Simulation summary

Formula  Symmetry  Case  experiment  Functional  Remark  Result
LiMgIn(10-11) slab  P6_3/mmc  -  -  DFT-r2SCAN  -  surface energy 0.68 J/m²
MnPd4  Cmmm  -  -  DFT-r2SCAN  -  largest atomic moment 4.17 μB; magnetisation 0.83 T; size of the spin polarisation at Fermi level 35 %; lead of parallel spins over the best other order 13 meV per magnetic atom
Sr2CrNbO6  P63/mmc  -  -  r2SCAN+U  -  density 5.47 g/cm³; energy above competing phases 35 meV/atom
SrBi2Ta2O9  I4/mmm  -  SrBi2Ta2O9 (Cmc21): band gap = 3.94 eV (photoconductivity)  DFT-HSE06  -  calculated band gap 3.50 eV
Mg4Nb2O9  P-3c1  -  -  DFT-r2SCAN  -  lattice thermal conductivity along a at 300 K by the Boltzmann equation in r2SCAN 7.44 W/(m K); lattice thermal conductivity along b at 300 K by the Boltzmann equation in r2SCAN 7.44 W/(m K); lattice thermal conductivity along c at 300 K by the Boltzmann equation in r2SCAN 7.96 W/(m K); free path beyond which half of the heat is carried at 300 K by the Boltzmann equation in r2SCAN 49.0 nm; mean lattice thermal conductivity with one isotope of each element at 300 K by the Boltzmann equation in r2SCAN 7.69 W/(m K); share of the heat-carrying phonons' scattering that is by four-phonon collisions at 300 K by the Boltzmann equation in r2SCAN 4.6 %
YMg2Pt  Cmcm  -  -  Eliashberg theory (on r2SCAN's linear response, with PBEsol's spin-orbit correction)  -  Sommerfeld coefficient γ in r2SCAN, with any correction for spin-orbit coupling 6.87 mJ/(mol K²); superconducting temperature by anisotropic Eliashberg theory in r2SCAN, with any correction for spin-orbit coupling 0.0 K; electron-phonon coupling λ 0.34; superconducting temperature by isotropic Eliashberg theory 0.0 K; product of λ and the phonons' mean square energy in r2SCAN, with any correction for spin-orbit coupling 94 meV²; logarithmic mean energy of the phonons that couple in r2SCAN, with any correction for spin-orbit coupling 12.6 meV
ScSbS3  P2_1/m  -  -  r2SCAN+D4  -  net moment 0.00 μB per atom
ZnBeO2  Pna2_1  -  -  DFT-HSE06  -  calculated band gap 4.78 eV
Pr5GeSi2  I4/mcm  -  -  DFT-r2SCAN  -  ratio of the second-greatest to the greatest of the three principal plasma energies 1; share of sunlight that a flat surface absorbs 49 %; transmittance of daylight through a film 10 nm thick 30 %; plasmonic quality −ε1/ε2 at 633 nm 0.00; reflectance at 633 nm 51 %; contrast of the reflectance between polarisations at 633 nm 0 points
TiGe2  Cmcm  -  -  DFT-r2SCAN  -  spin polarisation of the current, negative for the minority spin 0.00 %; lowest plasma frequency of any direction 1.92 eV; highest plasma frequency of any direction 3.43 eV; resistivity times mean free path 26.4 10⁻¹⁶ Ω m²; resistivity times mean free path, along the best axis 20.4 10⁻¹⁶ Ω m²; resistivity times mean free path, along the worst axis 50.0 10⁻¹⁶ Ω m²
Sc2Ti3Ge4  P2_1/c  -  -  r2SCAN, for the best-conducting or the mean polarisation  above a zero of ε1 at 1.18 eV that is too damped to count  energy of the lowest plasmon for the best-conducting or the mean polarisation 17.31 eV
InGaBi2  P-4m2  -  -  r2SCAN+rVV10, for the best-conducting or the mean polarisation  above a zero of ε1 at 0.86 eV that is too damped to count  energy of the lowest plasmon for the best-conducting or the mean polarisation 13.20 eV
RaTa8O14  Pbam  temperature: 600, bands: hse06, carriers: holes, doping: 19  -  perturbation theory (r2SCAN)  -  electronic permittivity, as AMSET was given it 8.7
BaLa3Te4  Cmmm  -  -  r2SCAN+rVV10  -  energy of formation -1.88 eV per atom
zinc-blende GeSi  F-43m  -  Si0.5Ge0.5 (diamond-type random alloy, Fd-3m): highest zone-centre phonon = 490 cm⁻¹ (film, 300 K, Raman scattering)  DFT-HSE06  -  highest vibration at Γ, without the longitudinal shift, in HSE06 423 cm⁻¹; strength of the strongest infrared line in HSE06 1 km/mol per formula unit; strength per volume of all the infrared lines in HSE06 0.02 km/mol per Å³; share of the strongest infrared line in the strength of all, in HSE06 100 %; frequency of the strongest infrared line in HSE06 423 cm⁻¹
HfGe2(021) slab  Cmcm  -  -  DFT-r2SCAN  -  surface energy 1.04 J/m²
orthorhombic TmCoO3  -  -  -  DFT-HSE06  with a line 94% as strong at 551 cm⁻¹  frequency of the strongest infrared line in HSE06 598 cm⁻¹
K2SiAs2  Ibam  -  -  HSE06, on the structure from r2SCAN+rVV10, of the electrons alone, at long wavelengths  -  birefringence in HSE06 0.553; refractive index in HSE06 2.342
Hf4C3O  R-3m  -  -  DFT-r2SCAN  -  shear modulus 156 GPa; Young's modulus 382 GPa
SrZnAs2O7  P2_1/c  -  -  DD-RSH-CAM with spin-orbit coupling  -  calculated excess of the least direct gap over the band gap by DD-RSH-CAM 0.00 eV
PbNd2Si2Se8  Cc  -  -  at 0 K, r2SCAN+rVV10  -  largest clamped Pockels coefficient r 3.36 pm/V; clamped n³r in the best direction 63.9 pm/V; largest clamped n³r over the permittivity along the field 4.26 pm/V
BaPo  Fm-3m  -  -  r2SCAN with the gap of HSE06, with independent particles  -  film's extinction coefficient k at 365 nm 0.86; film's refractive index n at 365 nm 3.09
Ta9VO25  I-4  -  -  an optimally tuned hybrid (PBE-based, with a spin-orbit correction)  -  calculated excess of the least direct gap over the band gap, by the optimally tuned hybrid 0.10 eV
Mg2Zn3Se5(30-2) slab  C2  -  -  DFT-r2SCAN  -  surface energy 0.47 J/m²